W2Co3Ag3 in Amm2, at 7.5 GPa; MS2; computed band gap 0.00 eV
WP2 in Cmc21, +6.75% shear strain between [001] and [100]; r2SCAN; electronic density of states near the Fermi level (within about 0.2 eV) 0.168 states/eV per atom; E_strained − E_unstrained 34.37 meV/atom; shearing stress (τ) 10.87 GPa
MgInCl5 in Immm; r2SCAN; volume 27.0 Å3/atom
C2H8N2 in P21/c, at 2 GPa; LDA; electron effective mass 0.62 m_0
C2N2Se in Cmce; MACE-MPA-0+D3(BJ) (machine-learned potential) (remark: doubtful: it relaxed to a cell whose proportions differ from the given one's by over 8%); volume 21.9 Å3/atom [expt.: C2N2Se (Pbca): volume = 18.94 Å³/atom (200 K, diffraction)]
V2IrNi2Si4 in P3m1, +2% uniaxial strain along [0001], other dimensions held; SevenNet-l3i5 (machine-learned potential); E_strained − E_unstrained 3.943 meV/atom; uniaxial stress σ (positive in tension) 4.404 GPa
Ir6LiAl5 in Cmmm, +1.5% uniaxial strain along [001], other dimensions held; r2SCAN (remark: doubtful); E_strained − E_unstrained 3.618 meV/atom
BeMg3S4 in P-43m; HSEsol; electron effective mass 0.41 m_0
VW4S6Se4 in P3m1; optB88-vdW (remark: doubtful: it includes the strain energy of another functional's geometry); E_form -0.61 eV atom⁻¹
PtRu in R-3m; PBEsol+DMFT; long-time d-shell moment in the paramagnet (maximum over sites) 0.241 μB; instantaneous d-shell moment (maximum over sites) 1.619 μB; quasiparticle mass enhancement 1.179
Pd2Ag2Sn3 in Amm2; PBEsol; E_form -0.15 eV atom⁻¹
α-CF4 in C2/c, at 1.5 GPa; DD-PBE0; computed band gap 17.26 eV
YSc6InN8 in C2/m; PBEsol; volume 11.8 Å3/atom
NpNi2Ge2 in I4/mmm; PBEsol (remark: not the ground state; doubtful); volumetric mass density 10.67 g/cm^3; average nearest-neighbour interatomic distance 2.480 Å; c 9.794 Å; ⟨d⟩ from the Ni site to its 4 NNs 2.331 Å [expt.: c = 9.556 Å (ThCr2Si2 type)]
FeCo2Pt4Ni in P2/m; r2SCAN (remark: doubtful: it includes the strain energy of another functional's geometry); E_form -0.19 eV atom⁻¹
cubic SrHfO3 in Pm-3m, started as Pmmm; LDA (remark: doubtful: it includes the strain energy of another functional's geometry); energy relative to the Pm-3m phase 0.02 meV/atom